Computed values

Calculations on the (11-20) Ag2In surface (R3m) (d_slab = 6.1 Å) with r²SCAN (remark: doubtful: it includes the strain energy of another functional's geometry) yield a surface energy γ of 0.7 J/m^2.
With RPBE, we obtain for the (1 0 0) AgO4I surface (I-42m) (d_slab = 13.0 Å) an electron affinity χ of 6.1 eV.
With PBE+D3(BJ), we obtain for a neutral O vacancy (site 2 of 4) in CdInAlO4 (R3m) (28-atom cell, from the pure elements) (remark: doubtful: it includes the strain energy of another functional's geometry) a formation energy of 4.1 eV.
Calculations on Sc4SbAs3Se8Te4 (R3m) with PET-OMAD-S+D3(BJ) (machine-learned potential) yield a C44 of 52.05 GPa, a highest Γ-point phonon frequency of the simulation cell of 275.3 1/cm, an enthalpy of mixing ΔH_mix from the R3m end members ScSbSe2Te and ScAsSe2Te of 2.568 meV atom⁻¹ and a νH of 0.240.
Calculations on the (1 1 0) ordered Hf0.5Ti0.5O2 surface (I41md) (d_slab = 7.1 Å) with PBEsol+U yield an electron affinity χ of 4.8 eV.
Calculations on a neutral As-on-Mn antisite in KMnAs (P4/nmm) (24-atom cell) with GGA-PBEsol yield a density of states within about 0.4 eV of the Fermi energy of 0.278 states/eV per atom, a near-EF spin polarization of -34.34 %, a cell spin magnetic moment of 4.046 μB and a largest local spin magnetic moment μ_spin of 3.557 μB.
Calculations on neutral gallium on the indium site in GaAl2InO6 (R3) (simulation box of 40 atoms) with r²SCAN yield a mean radial shift ⟨Δr⟩ of the defect's first neighbours (negative if inward) of -0.110 Å and a max. displacement of host atoms of 0.158 Å.
With GGA-PBE, we obtain for the (010) surface of BaSr (Cmmm) (6.7 Å film) (remark: doubtful: it includes the strain energy of another functional's geometry) a surface energy γ of 0.3 J/m^2.
Calculations on La3YO6 (Pm) with r²SCAN (remark: doubtful: it includes the strain energy of another functional's geometry) yield a formation energy from the elements of -3.8 eV/atom.
With GGA-PBE, we obtain for the (1 0 0) LaRhSi3 surface (I4mm) (d_slab = 6.4 Å) (remark: doubtful: it includes the strain energy of another functional's geometry) a surface energy γ of 1.1 J/m^2.
Calculations on Li2ZrRh4Bi (R-3m) with PET-OMAD-S (machine-learned potential) yield a formation energy from the elements of -0.5 eV/atom.
With r2SCANh, we obtain for 3C-AlN a calculated bandgap energy of 4.6 eV. Measurements on AlN (F-43m) find a band gap of 5.34 eV (zincblende).
Calculations on neutral selenium on the silicon site in CuAlSiSe4 (I-4) (supercell size: 35 atoms, reference: pure elements) with r²SCAN (remark: doubtful: it includes the strain energy of another functional's geometry) yield a formation energy of 2.8 eV.
Calculations on a neutral vacant aluminum site (site 1 of 3) in ordered Ga0.5Al1.5O3 (R3) (simulation box of 40 atoms) with GGA-PBE yield a cell spin magnetic moment of 3 μB and a largest local spin magnetic moment μ_spin of 0.456 μB.
With GFN1-xTB (tight binding), we obtain for SnGe6C (P3m1) a density of states within about 0.4 eV of the Fermi energy of 0.148 states/eV per atom.
With GGA-PBE, we obtain for beta-NaFeO2-type MgSiN2 a length of lattice vector a of 5.313 Å, a b lattice parameter of 6.501 Å, a c of 5.031 Å, a mass density of 3.073 g/cc, an average nearest-neighbor distance of 1.837 Å and a shortest nearest-neighbor distance of 1.746 Å. In the lab, it shows a = 5.272, b = 6.473, c = 4.986 Å (300 K, time-of-flight neutron powder diffraction, on the paper's own axes) and a density of 3.12 g/cm³ (X-ray density, X-ray powder diffraction).
With LDA, we obtain for a neutral Nb vacancy (4-fold site) in Nb3Ga2 (P4/mbm) (30-atom cell, Ga-rich) (remark: doubtful: it includes the strain energy of another functional's geometry) a formation energy of 3.1 eV.
With GGA-PBEsol, we obtain for copper at the zinc position in CdZn2O3 (Imm2) (1/10 substitution) a cell spin magnetic moment of 1.074 μB and a largest local spin magnetic moment μ_spin of 0.568 μB.
With GGA-PBEsol, we obtain for Lu4IrCuZn2 (R-3m) a G_VRH of 45.66 GPa, a Hill-averaged Young's modulus of 118.1 GPa, a C11 of 162.4 GPa, a C12 of 66.26 GPa, a C13 of 56.32 GPa and a C33 of 174.9 GPa.
Calculations on ordered Sn0.5Ge0.25Si0.25 (C2/m) with RPBE+D3 (remark: doubtful) yield a density of states within about 0.2 eV of the Fermi energy of 0.067 states/eV per atom.
Calculations on neutral lead on the tin site in PbSnO3 (Cmcm) (supercell size: 30 atoms, reference: pure elements) with r2SCAN+rVV10 (remark: doubtful: it includes the strain energy of another functional's geometry) yield a formation energy of 2.5 eV.
With GGA-PBE, we obtain for YAuZn4 (P6/mmm) a formation energy from the elements of -0.3 eV/atom.
With HSE06, we obtain for SnSiO4 (Cmmm) a calculated maximum gap around the Fermi energy of 4.016 eV and a calculated HOMO-LUMO gap of 4.016 eV.
Calculations on CuCl (P42/ncm) with PET-OMat-S+D3(BJ) (machine-learned potential) yield an average volume per atom of 20 Å3/atom. In the lab, CuCl (P63mc) shows a volume of 21.25 Å³/atom (diffraction).